| formula | symmetry | case | functional | remark | result | experiment |
|---|---|---|---|---|---|---|
| LiNiP2O7 | C2, no. 5 | biaxial ε∥ = -0.8%, (100) plane | r²SCAN | - | lattice constant a 6.597 Å; lattice constant b 7.833 Å; lattice constant c 4.402 Å; density 3.642 g/cm³; mean distance to the nearest neighbour 1.596 Å; shortest distance from Ni to its first shell of neighbours 1.867 Å | - |
| Co3Pd | C2/m, no. 12 | biaxial ε∥ = -1.5%, (001) plane | GGA-PBEsol | - | lattice constant a 8.661 Å; lattice constant b 5.024 Å; lattice constant c 4.399 Å; density 10.38 g/cm³; mean distance to the nearest neighbour 2.421 Å; shortest distance from Co to its first shell of neighbours 2.382 Å | - |
| CeNiSn | P63/mmc, no. 194 | - | GGA-PBEsol | - | lattice constant a 4.441 Å; lattice constant c 7.406 Å; density 8.335 g/cm³; mean distance to the nearest neighbour 2.764 Å; shortest distance from Sn to another atom 2.564 Å | - |
| Cr7MnO12 | R-3, no. 148 | - | PBE+U | - | lattice constant a 10.34 Å; lattice constant c 6.561 Å | - |
| WTiO4 | Cmmm | -1% biaxial strain in the (100) plane | GGA-PBEsol | - | lattice constant a 6.647 Å; lattice constant b 6.782 Å; lattice constant c 2.806 Å; density 7.763 g/cm³; mean distance to the nearest neighbour 1.958 Å; shortest distance from O to its first shell of neighbours 1.951 Å | - |
| PbPdO2 | Imma | +0.75% uniaxial strain along [001] | GGA-PBE | - | lattice constant a 5.517 Å; lattice constant b 9.558 Å; lattice constant c 4.811 Å; density 9.049 g/cm³; mean distance to the nearest neighbour 2.141 Å; shortest distance from O to its first shell of neighbours 2.061 Å | PbPdO2 (Imma): a = 5.46 Å (powder XRD, on the paper's own axes) |
| Mn3Fe3GaSi | R3m, no. 160 | - | GGA-PBE | doubtful | lattice constant a 4.025 Å; lattice constant c 19.88 Å; density 7.686 g/cm³; mean distance to the nearest neighbour 2.420 Å; shortest distance from Fe to its first shell of neighbours 2.370 Å; longest distance from Fe to its first shell of neighbours 2.877 Å | - |
| CoV2P2O10 | P21/c, no. 14 | - | PBE+U | - | lattice constant a 6.442 Å; lattice constant b 7.450 Å; lattice constant c 7.372 Å; β of the conventional cell 90.10 ° | a = 6.31, b = 7.273, c = 7.432 Å (single crystal, single-crystal X-ray diffraction, on the paper's own axes) |
| AuSbPBr | P3m1, no. 156 | - | PBE+D3(BJ) | - | lattice constant a 3.639 Å; lattice constant c 17.68 Å; density 7.037 g/cm³; mean distance to the nearest neighbour 2.499 Å; longest distance from Au to its first shell of neighbours 2.627 Å | - |
| TaNbAl6 | C2/m, no. 12 | at 8 GPa | GGA-PBEsol | - | lattice constant a 9.184 Å; lattice constant b 3.761 Å; lattice constant c 7.523 Å; density 6.104 g/cm³; mean distance to the nearest neighbour 2.658 Å | - |
| LuDyFe4 | F-43m, no. 216 | - | GGA-PBEsol | - | lattice constant a 7.030 Å; density 10.72 g/cm³; mean distance to the nearest neighbour 2.628 Å; shortest distance from Dy to its first shell of neighbours 2.915 Å; longest distance from Dy to its first shell of neighbours 3.044 Å | - |
| Be3ZnO4 | I-42m, no. 121 | - | GGA-PBE | - | lattice constant a 4.057 Å; lattice constant c 7.917 Å; density 3.987 g/cm³; mean distance to the nearest neighbour 1.708 Å | - |